Computed values

| Formula | Symmetry | Case | Method | Remark | Result | experimental value |
|---|---|---|---|---|---|---|
| Ca4PCl5 | C2/m | on the lattice of Ca4PBr5 | DD-RSH-CAM | - | calculated smallest direct gap 4.407 eV | - |
| In2Al2AsBi3 | P3m1 | on the lattice of In2Al2AsSb3 | LC-ωPBE | - | calculated smallest direct gap 4.051 eV | - |
| BN | P-6m2 | - | DFT-HSE06 | - | calculated smallest direct gap 5.828 eV | BN (hexagonal (layered), P63/mmc): smallest direct gap = 6.42 eV (film, 300 K, photocurrent excitation spectroscopy) |
| HgSnS2 | P3m1 | +1% uniaxial strain along [11-20] | DFT-HSE06 | doubtful: two programs disagree under PBEsol | calculated smallest direct gap 1.031 eV | - |
| ZnSiF6 | Fm-3m | - | DFT-HSE06 | - | calculated smallest direct gap 8.263 eV | - |
| full-Heusler AlFe2Nb | - | +2% biaxial strain in the (110) plane | LAK | - | calculated smallest direct gap 0.629 eV | - |
| α-V2O5 | Pmmn | +1% biaxial strain in the (001) plane | DFT-HSE06 | - | calculated smallest direct gap 3.661 eV | unstrained V2O5 (Pmmn): smallest direct gap = 2.3 eV (powder, diffuse reflectance) |
| ordered Mg0.25Zn0.75S0.5Te0.5 | C2 | +1.6% uniaxial strain along [100], other dimensions held | DFT-HSE06 | - | calculated smallest direct gap 2.554 eV; strain energy per atom 1.700 meV atom⁻¹; uniaxial stress (+ tensile, − compressive) 1.349 GPa | - |
| NbScSrBaO6 | Cm | +0.5% biaxial strain in the (001) plane | evGW@r2SCAN | - | calculated smallest direct gap 5.277 eV | - |
| ZnAlAsS | R3m | +3% biaxial strain in the (10-10) plane | HSEsol | - | calculated smallest direct gap 1.716 eV | - |
| SnPb3MgS5 | R3m | -3.6% uniaxial strain along [0001], other dimensions held | PBE0-1/3 | - | calculated smallest direct gap 1.396 eV; strain energy per atom 10.22 meV atom⁻¹; uniaxial stress (+ tensile, − compressive) -3.796 GPa | - |
| monoclinic Cu2SiS3 | - | - | GW (G₀W₀@r2SCAN) | - | calculated smallest direct gap 1.924 eV | band gap = 2.56 eV (powder) |
| AlCoO3 | R-3 | - | SOGGA | - | calculated smallest direct gap 1.163 eV | - |
| ordered BeS0.5Se0.5 | P-4m2 | -1% biaxial strain in the (100) plane | DFT-PBEsol | - | calculated smallest direct gap 2.419 eV | - |
| ordered Sn0.5Ge0.5O2 | I4_1md | - | DFT (LDA) | - | calculated smallest direct gap 1.161 eV | - |
| TiSi2C3 | I-4m2 | +0.75% uniaxial strain along [001] | DFT (LDA) | - | calculated smallest direct gap 0.793 eV | - |
| GaCdSbTe | R3m | - | DFT-HSE06 | - | calculated smallest direct gap 0.723 eV | - |
| Ca2BaSeO6 | R-3 | -1% biaxial strain in the (0001) plane | DFT (LDA) | - | calculated smallest direct gap 2.945 eV | - |
| ZnNiNa2O4 | P2/m | +1.2% uniaxial strain along [100] | DFT-HSE06 | doubtful | calculated smallest direct gap 1.350 eV | - |
| cubic double perovskite TaAlSr2O6 | - | +2% biaxial strain in the (110) plane | rSCAN | - | calculated smallest direct gap 3.967 eV | - |
| rutile SnO2 | - | - | HSE06@PBE | - | calculated smallest direct gap 2.724 eV | band gap = 3.7 eV (rutile) |
| K2SnSe3 | P-1 | - | mBEEF | - | calculated smallest direct gap 2.269 eV | - |
| TiLiNaF6 | P312 | - | DD-r2SCANH | - | calculated smallest direct gap 10.45 eV | - |
| Zn3S2Te | I-4m2 | +3.6% biaxial strain in the (001) plane | r2SCANh | - | calculated smallest direct gap 2.278 eV | - |
| ordered Mg0.4Cd0.4Zn0.2Se | I-4m2 | - | DFT-r2SCAN | - | calculated smallest direct gap 1.868 eV | - |
| Mg3Te2S | Cc | - | vdW-DF3-opt2 | - | calculated smallest direct gap 2.229 eV | - |
| Y2CN2O2 | P-3m1 | -3% biaxial strain in the (0001) plane | DFT-HSE06 | - | calculated smallest direct gap 5.367 eV | - |
| PbCaF6 | R-3 | - | mBJ | - | calculated smallest direct gap 6.112 eV | - |
| Be2HgCd2Te5 | R3m | - | RS-DDH | - | calculated smallest direct gap 1.433 eV | - |
| CdZn5S4Se2 | P3m1 | +2.25% shear strain between [11-20] and [1-100] | DD-RSH-CAM+SOC | - | calculated smallest direct gap 2.155 eV | - |
| ZrO2 | P42/nmc | at 15 GPa | DFT-HSE06 | - | calculated smallest direct gap 5.907 eV | ZrO2 (tetragonal, P42/nmc): smallest direct gap = 5.87 eV (film, nanostructure, 5 nm layers in Al2O3 nanolaminate, Al2O3 absorption subtracted, optical transmission and reflection) |
| GaInMgO4 | R3m | -3% biaxial strain in the (0001) plane, other dimensions held | MGGAC | - | calculated smallest direct gap 3.558 eV | - |